First-principles data

According to PBE+U, CoPd3K4F12 in P-1 has an a-axis lattice constant of 7.368 Å, a lattice constant b of 7.371 Å and a lattice parameter c of 7.374 Å. According to DFT (LDA), AlPO4 in I-4 has an elastic stiffness coefficient c33 of 61.45 GPa, an elastic stiffness coefficient c44 of 16.20 GPa, a Poisson's ratio (Voigt–Reuss–Hill average) of 0.118, a polycrystalline longitudinal sound velocity of 4.484 km/s, a transverse elastic wave velocity in the polycrystal of 2.950 km/s and an elastic-constant Debye temperature TD of 395.2 K. In the lab, AlPO4 (α-quartz type, P3121) shows a Poisson's ratio of 0.09 (298 K, Hill average from single-crystal constants, ultrasonic pulse), a longitudinal speed of sound of 5.29 km/s (298 K, Hill average from single-crystal constants, ultrasonic pulse), a transverse speed of sound of 3.55 km/s (298 K, Hill average from single-crystal constants, ultrasonic pulse) and a Debye temperature of 492.5 K (298 K, from elastic constants, ultrasonic pulse). According to DFT (PBE), rock-salt HfC (-1.5% (110) biaxial strain) has a lowest Γ-point phonon frequency excluding acoustic modes (imaginary reported as negative) of 433.3 1/cm. According to DFT (LDA), CO2 in P42/mnm has a volume of 8 Å^3/atom. Experimentally, CO2 (Pa-3) has a volume of 14.82 Å³/atom (150 K, diffraction). At the hybrid DFT (HSE06) level, Al2PAs in R3m shows a calculated direct band gap of 2.979 eV. At the PET-OMat-S (machine-learned potential) level, ZnSe in Fm-3m shows a volume of 19 Å^3/atom. Experiment gives ZnSe (F-43m) a volume of 22.76 Å³/atom (diffraction). At the DFT (LDA) level, GeC in R-3m (in the SiC lattice) (remark: without LO-TO splitting) shows a maximum zone-center phonon frequency (no LO-TO splitting) of 1060 1/cm. At the DFT (LDA) level, MnPSe3 in C2/m (in the MnPTe3 lattice) shows a highest spin moment of any atom of 2.764 Bohr magnetons. Measurements on unstrained MnPSe3 (R-3) find an ordered moment of 4.74 μB (for Mn, 4.2 K, neutron powder diffraction). At the DFT (PBE) level, Ta3NbCo8 in R3m (no spin) shows a volume of 13 Å^3/atom. At the optB88-vdW level, Pt7Co6Fe in P4/mmm shows a density of electronic states g(E) within roughly 0.4 eV on either side of the Fermi level of 1.194 states/eV per atom, a spin polarization around the Fermi energy of -59.22 % and a highest spin moment of any atom of 2.915 Bohr magnetons. At the DFT (PBE) level, Ga7Mo in Fm-3m shows a volume of 17 Å^3/atom. At the DFT (PBE) level, ordered NaPTe1.5S1.5 in Cm shows a volume of 31 Å^3/atom.